Simulation summary

r²SCAN predicts that GaAl4BAs6 (P3m1) has a second-order elastic constant C33 of 174.4 GPa, a second-order elastic constant C44 of 43.27 GPa, a ν_VRH of 0.252, a Vickers hardness (empirical model) of 7.186 GPa, a polycrystalline longitudinal elastic wave velocity v_l of 5.894 km/s and a transverse elastic wave velocity in the polycrystal of 3.396 km/s.
HSE06+D3 predicts that Sb2Se2Te (R-3m) (-1% uniaxial strain along [0001]) has a volume of 28 A^3/atom. When unstrained Sb2Se2Te (R3m) is measured, the volume is 28.79 Å³/atom (diffraction).
HSE12 gives CsRb3Gd4O8 (R-3m) an electron effective mass of 0.53 mₑ.
GGA-PBEsol gives SrRu2GeAs (Fmm2) (Fmm2 order) (remark: doubtful: it relaxed to a cell whose proportions differ from the given one's by over 8%) a near-Fermi-level density of states (DOS, window half-width ≈ 0.4 eV) of 0.486 states/eV per atom and a relative energy vs. I4mm ordering of 0.749 meV atom⁻¹.